[PET-MAD-S 1.6+D3(BJ) (machine-learned potential)] MgS (P42/mnm, #136), +2% biaxial strain parallel to (110): ΔE vs. the undeformed cell = 5.176 meV/atom, average in-plane normal stress (+ tensile, − compressive) = 1.824 GPa
[DFT-PBEsol] AlGa2N2Sb (P3m1, #156): ΔH_f = -0.4 eV/atom
[PET-OMAD-S (machine-learned potential)] AuIn5Y (P4/mmm, #123) (remark: without LO-TO splitting): ω_max(Γ) = 162 cm-1
[DFT-HSE06] cubic O2Zn, -1.5% biaxial strain parallel to (001): calculated E_g (direct) = 4.569 eV
[rSCAN] CaNi2Si (R-3m, #166): DOS near E_F (about ±0.2 eV) = 0.550 states/eV per atom, average Fermi velocity = 5.539 10⁵ m/s
[HSE12] Mo2Ru (P-3m1): calculated VBM–CBM gap = 0.0 eV
[DFT-PBEsol] AsGa5N2Sb2 (R3m, #160): bulk modulus B_0 = 70 GPa
[LDA (VWN)] BGaIn2P3Sb (Amm2, #38) (remark: doubtful: it includes the strain energy of another functional's geometry): mixing energy relative to In3BP3Sb and Ga3BP3Sb in the Amm2 structure = 28.13 meV/atom
[DFT-r2SCAN] BiMgRb (P4/nmm, #129): lowest optical-branch frequency at the BZ center (negative for an imaginary mode) = 53.04 cm-1, lattice thermal conductivity (κ_xx + κ_yy + κ_zz)/3 at 300 K = 2.877 W/(m K), basal-plane (⊥ c) lattice thermal conductivity at T = 300 K = 3.774 W/(m K), lattice thermal conductivity in the c direction at 300 K = 1.081 W/(m K), lattice thermal conductivity (κ_xx + κ_yy + κ_zz)/3 at 300 K with one isotope per element = 2.947 W/(m K)
[DFT-r2SCAN] As4CdMgSi2 (I-4, #82), [110] axis strained by +2.4%, remaining dimensions unchanged: ε_s = 13
[DFT-r2SCAN] Cu2Ni (Cmcm, #63): highest zone-center phonon frequency of the computed cell = 278.6 cm-1
[DFT-PBEsol] CsRbLi2I4 (Imm2): ΔH_f = -1.5 eV/atom
[DFT-PBEsol] CdNaS2Tl (C2/m, #12) (remark: without LO-TO splitting): ω_max(Γ) = 252 cm-1
[DFT-HSE06] TaPtCu (P-6m2) (remark: without LO-TO splitting): ω_max(Γ) = 248 cm-1
[DFT-PBEsol] Ge6MoSi5 (P3m1, #156): volume per atom = 21 Å3/atom
[DFT (LDA)] Cu2HgSe2SiTe2 (Fmm2, #42) (remark: doubtful: it includes the strain energy of another functional's geometry): ΔH_f = -0.1 eV/atom
[DFT-PBEsol] CdMgSSe (R3m, #160), +0.75% biaxial strain parallel to (0001): lowest optical-branch frequency at the BZ center (negative for an imaginary mode) = 31.35 cm-1
[r²SCAN+D3(BJ)] PSi (P-3m1, #164), +1% biaxial strain parallel to (0001): ΔE vs. the undeformed cell = 2.608 meV/atom, average in-plane normal stress (+ tensile, − compressive) = 2.052 GPa
[MACE-MPA-0 (machine-learned potential)] As3Ga6N2P (P3m1, #156): volume per atom = 19 Å3/atom
[TASK] orthorhombic CdO3Sn: calculated VBM–CBM gap = 2.4 eV [measured: band gap 3.0 eV (powder)]
[DFT-r2SCAN] Pb6S2SeTe3 (Amm2, #38): volume per atom = 32 Å3/atom
[r²SCAN50] AgAlO8Te2 (C2/m, #12): calculated E_g (direct) = 6.430 eV
[MS-B86bl] CoAlSi (P21/m): DOS near E_F (about ±0.2 eV) = 0.462 states/eV per atom
[DFT (LDA)] KIrS2 (R-3m) (remark: doubtful: it includes the strain energy of another functional's geometry): ΔH_f = -0.6 eV/atom
[GFN1-xTB (tight binding)] wurtzite InP (P63mc, #186): volume per atom = 27 Å3/atom [measured: InP (F-43m): volume 25.41 Å³/atom (diffraction)]
[DFT-PBEsol] Ag3Br5Na2 (C2/m, #12): ε_s = 11
[DFT-PBEsol] Co2LaPb2Zr (P-3m1, #164): volume per atom = 21 Å3/atom
[DFT-HSE06] CMo2N2Zr (Imm2, #44) (remark: doubtful: it includes the strain energy of another functional's geometry): ΔH_f = -0.6 eV/atom
[DFT-PBEsol] AlF6La (Fm-3m, #225): lowest optical-branch frequency at the BZ center (negative for an imaginary mode) = 17.27 cm-1, orientationally averaged electronic relative permittivity ε_r,∞ = 1.987, polarization-averaged long-wavelength refractive index = 1.410, extraordinary minus ordinary refractive index = 0.000
[DFT-PBEsol] CoHfInZn (Imm2, #44): highest zone-center phonon frequency of the computed cell = 208.7 cm-1
[DFT-r2SCAN] FePb2 (I4/mcm, #140): DOS near E_F (about ±0.2 eV) = 0.554 states/eV per atom, spin polarisation of the electronic states near the Fermi level = -35.98 %, Hill-averaged shear modulus G_H = 26.09 GPa, isotropic Young's modulus in the Voigt–Reuss–Hill (VRH) scheme = 68.27 GPa, C11 = 96.46 GPa, C12 = 36.77 GPa
[PET-OMat-S (machine-learned potential)] RuSi2Ti2 (Immm, #71): lowest optical-branch frequency at the BZ center (negative for an imaginary mode) = 140.3 cm-1